{"compound": "tetragonal Al2PAs", "space_group": "P-4m2, No. 115", "system": "-1% biaxial strain parallel to (001)", "method": "PET-MAD-S 1.6 (machine-learned potential)", "volume [Å³ per atom]": 21.5}
{"compound": "ReAl2", "space_group": "P63/mmc", "method": "DFT-PBEsol", "elastic constant C33 [GPa]": 209.1, "elastic constant C44 [GPa]": 164.4, "Drude plasma energy (mean over directions) [eV]": 3.644, "Drude plasma energy (in the basal plane) [eV]": 4.107, "Drude plasma energy (along c) [eV]": 2.471, "resistivity times mean free path, ρλ (mean over directions) [10⁻¹⁶ Ω m²]": 18.25}
{"compound": "cubic Pb", "space_group": "Fm-3m, No. 225", "method": "LDA (VWN)", "remark": "doubtful", "density of states within about 0.4 eV of the Fermi level [states/eV per atom]": 0.554}
{"compound": "hexagonal MgB2", "system": "+1.6% uniaxial deformation along [0001]", "method": "DFT-r2SCAN", "calculated band gap [eV]": 0.00, "measured": "unstrained MgB2 (P6/mmm): band gap 0 eV (a metal, no gap)"}
{"compound": "trigonal Pt2Al3", "space_group": "P-3m1, No. 164", "method": "DFT-PBEsol", "resistivity from phonons at 300 K (in the basal plane) [μΩ cm]": 5.267, "resistivity from phonons at 300 K (along c) [μΩ cm]": 9.378, "electron-phonon coupling constant λ": 0.168, "electrons' mean free path at 300 K [nm]": 29.46}
{"compound": "W2IrAg", "space_group": "Pmm2", "method": "DFT-r2SCAN", "lowest optical phonon at the zone centre (negative if imaginary) [cm⁻¹]": 81.63}
{"compound": "fluorite-type NbH2", "space_group": "Fm-3m, No. 225", "method": "DFT-PBEsol", "remark": "without LO-TO splitting", "highest zone-center phonon frequency [cm⁻¹]": 1300}
{"compound": "tetragonal TiSi2C3", "space_group": "I-4m2, No. 119", "method": "DFT (LDA)", "bulk modulus [GPa]": 206}
{"compound": "ZnTe", "system": "at a pressure of 2 GPa", "method": "bond-order (force field)", "volume [Å³ per atom]": 26.6, "measured": "ZnTe (F-43m) at ambient pressure: volume 28.22 Å³/atom (diffraction)"}
{"compound": "cubic diamond (C)", "system": "-2% biaxial strain parallel to (001)", "method": "revPBE", "mean electron effective mass [electron masses]": 0.40, "measured": "unstrained C (diamond, Fd-3m): electron mass 0.386 m_e (single crystal, conductivity, time-resolved cyclotron resonance)"}
{"compound": "rhombohedral MgZnO2", "space_group": "R-3m, No. 166", "system": "+1.5% biaxial strain parallel to (11-20)", "method": "DFT-PBEsol", "lattice constant c [Å]": 14.84, "density [g/cm³]": 5.189, "mean distance to the nearest neighbour [Å]": 2.118, "shortest distance from Zn to its first shell of neighbours [Å]": 2.145, "longest distance from Zn to its first shell of neighbours [Å]": 2.177, "strain normal to the (11-20) plane [%]": -0.953}
{"compound": "tetragonal In2BAs2Sb", "space_group": "I-4m2, No. 119", "method": "DFT-PBEsol", "remark": "doubtful: the cell is unstable against strain in DFT", "elastic constant C11 [GPa]": 58.16, "elastic constant C12 [GPa]": 74.80, "elastic constant C13 [GPa]": 50.90, "elastic constant C33 [GPa]": 96.64, "elastic constant C44 [GPa]": 26.60}
{"compound": "body-centered cubic Sr", "method": "DFT-PBEsol", "volume [Å³ per atom]": 51.2, "measured": "Sr (Fm-3m): volume 56.32 Å³/atom (diffraction)"}
{"compound": "tetragonal CdZnS2", "space_group": "P-4m2, No. 115", "system": "at a pressure of 1 GPa", "method": "DFT-PBEsol", "lowest optical phonon at the zone centre (negative if imaginary) [cm⁻¹]": 60.11, "mean lattice thermal conductivity at 300 K [W/(m K)]": 13.93, "lattice thermal conductivity across the c axis at 300 K [W/(m K)]": 14.37, "lattice thermal conductivity along the c axis at 300 K [W/(m K)]": 13.06, "mean lattice thermal conductivity at 300 K with a single isotope of each element [W/(m K)]": 14.87}
{"compound": "cubic perovskite CsCdCl3", "method": "PBEsol+D3", "volume [Å³ per atom]": 27.8, "measured": "volume 28.12 Å³/atom (diffraction)"}
{"compound": "galena (PbS)", "space_group": "Fm-3m, No. 225", "system": "at a pressure of 3 GPa", "method": "DFT (LDA)", "shear modulus (Hill average) [GPa]": 37.37, "Young's modulus (Hill average) [GPa]": 96.72, "elastic constant C11 [GPa]": 197.8, "elastic constant C12 [GPa]": 18.63, "elastic constant C44 [GPa]": 18.87, "Poisson's ratio (Hill average)": 0.294, "measured": "PbS (Fm-3m) at ambient pressure: shear modulus 27.9 GPa (isotropic average of measured elastic constants), Young's modulus 70.2 GPa (300 K, ultrasonic pulse-echo), C44 24.8 GPa (300 K); PbS (galena, Fm-3m) at ambient pressure: C11 127 GPa (single crystal, 298 K), C12 29.8 GPa (single crystal, 298 K); PbS (rock salt, Fm-3m) at ambient pressure: Poisson's ratio 0.28 (ultrasonic sound velocity)"}